Calculated properties

compound; space group; system; functional; remark; result; experimental value
CuAgCl2; P4/mmm; -; PET-MAD-S 1.6 (machine-learned potential); -; E_f -0.47 eV atom⁻¹; -
face-centered cubic Ti; -; -; DFT (LDA); -; cell volume per atom 16.0 A^3/atom; Ti (P63/mmc): volume = 17.64 Å³/atom (diffraction)
2H-SiC; P63mc; started as wurtzite; DFT (LDA); -; "elastic stiffness c33 561.1 GPa; elastic stiffness c44 154.0 GPa; ΔE relative to P63mc 3.33 meV/atom"; -
HfTiMoN3; P3m1; -3% equibiaxial strain in (11-20); DFT-PBEsol; -; "a 3.020 Å; c 7.290 Å; mass density 10.19 g/cm³; nearest-neighbor distance averaged over all atoms 2.085 Å; distance from hafnium to the closest atom in its first coordination shell 2.134 Å; longest Hf bond length in the first coordination shell 2.214 Å"; -
Ga2Se2Te; R3m; -; r²SCAN+D4; -; density of states N(E) averaged over approximately EF ± 0.2 eV 0.266 states/eV per atom; -
CuCd4As3; P-6m2; 1.5 GPa; MACE-MPA-0 (machine-learned potential); -; cell volume per atom 22.9 A^3/atom; -
Hf2VN3; P-3m1; -; DFT-PBE; -; cell volume per atom 10.7 A^3/atom; -
TiCrSe2; P-3m1; -; DFT-PBE; -; calculated band-gap energy 0.00 eV; -
α-CsSnI3; Pm-3m; uniaxial strain ∥ [111]: -1.2%; DFT-r2SCAN; -; "a 6.237 Å; mass density 4.330 g/cm³; nearest-neighbor distance averaged over all atoms 3.372 Å; distance from cesium to the closest atom in its first coordination shell 4.386 Å; longest Cs bond length in the first coordination shell 4.434 Å; average strain perpendicular to the loading direction 0.445 %"; unstrained CsSnI3 (α, cubic perovskite, Pm-3m): a = 6.219 Å (high-temperature phase, stable above 426 K)
Rb2MgC2O6; R-3m; -; MACE-MPA-0 (machine-learned potential); -; cell volume per atom 13.9 A^3/atom; -
Sr3Nb2TiO9; P-3m1; -; SevenNet-l3i5 (machine-learned potential); -; cell volume per atom 13.2 A^3/atom; -
Pt3Au; Pm-3m; cell parameters taken from Fe3Au; DFT-PBEsol; -; compression modulus 663 GPa; -
Pb2ZrSnO6; I4mm; +1% equibiaxial strain in (001); DFT-PBE; -; εzz (z normal to the (001) plane) -0.780 %; -
CsCl-type MgAu; -; -; PET-MAD-S 1.6 (machine-learned potential); -; "speed of sound (longitudinal, polycrystalline) 3.319 km s⁻¹; isotropic aggregate VS 1.670 km s⁻¹; Debye temperature ΘD from the average sound velocity 214.2 K"; -
2H-Si0.5Ge0.5; -; uniaxial strain ∥ [11-20]: -1.5%; PET-OMAD-S (machine-learned potential); -; cell volume per atom 21.0 A^3/atom; -
BaPbSn2O6; I-42m; -; SevenNet-0 (machine-learned potential); -; cell volume per atom 14.4 A^3/atom; -
LaFe3O6; P3m1; -; MACE-MPA-0 (machine-learned potential); "not the ground state; doubtful: it relaxed to a cell whose proportions differ from the given one's by over 8%"; "elastic stiffness c11 132.1 GPa; elastic stiffness c12 103.8 GPa; elastic stiffness c13 40.71 GPa; elastic stiffness c33 39.34 GPa; elastic stiffness c44 32.26 GPa"; -
ordered Hf0.5Zr0.5Cl4; P2; +1% equibiaxial strain in (100); DFT (LDA); doubtful; orientationally averaged effective hole mass (harmonic average) 1.905 m_e; -
Ba2PbSnO6; P4/mmm; -; SevenNet-l3i5 (machine-learned potential); -; cell volume per atom 15.6 A^3/atom; -
CaC2-I; I4/mmm; -; DFT (LDA); -; calculated band-gap energy 0.89 eV; -
MgZn2S3; P3m1; -; DFT (LDA); -; cell volume per atom 19.9 A^3/atom; -
ordered Ga1.5Al0.5NAs; Cmm2; -; DFT-r2SCAN; -; density of states N(E) averaged over approximately EF ± 0.2 eV 0.096 states/eV per atom; -
delta-GaSe; P6_3mc; uniaxial strain ∥ [11-20]: +0.5%; HSE06@PBE; -; calculated band-gap energy 1.64 eV; GaSe (P63mc): band gap = 3.5 eV (film, 1 layer, 77 K, scanning tunnelling spectroscopy)
WAl2NbCo8; P3m1; -; PET-OMat-S (machine-learned potential); -; compression modulus 201 GPa; -
Hf2TaC2N; P-3m1; -; DFT-PBE; doubtful: it includes the strain energy of another functional's geometry; E_f -1.16 eV atom⁻¹; -
CuIn; P-3m1; -; DFT-PBEsol; doubtful; Fermi-surface average of vF 9.507 10⁵ m/s; -
ordered Sc0.6In0.2Ga0.2N; R3m; -; SevenNet-0 (machine-learned potential); without LO-TO splitting; highest optical phonon frequency at Γ 618 cm⁻¹; -
ordered Mg0.5Zn0.5S0.75Se0.25; P3m1; -; DFT-r2SCAN; -; calculated lowest direct band-gap energy E_dir 2.655 eV; -
L10 PtMn; -; +0.5% equibiaxial strain in (110); DFT-PBEsol; not the ground state; εzz (z normal to the (110) plane) -0.545 %; -
LiLaTi2O6; Pmm2; -; DFT (LDA); -; cell volume per atom 11.4 A^3/atom; -
RhTi5Al6; P4/mmm; -; MACE-MPA-0 (machine-learned potential); -; "elastic stiffness c44 115.6 GPa; νH 0.269; speed of sound (longitudinal, polycrystalline) 7.135 km s⁻¹; isotropic aggregate VS 4.013 km s⁻¹; Debye temperature ΘD from the average sound velocity 530.1 K"; -
trirutile ZnTa2O6; -; uniaxial strain ∥ [110]: -0.8%; PBE0@PBE; -; calculated band-gap energy 5.41 eV; unstrained ZnTa2O6 (Pbcn): band gap = 4.36 eV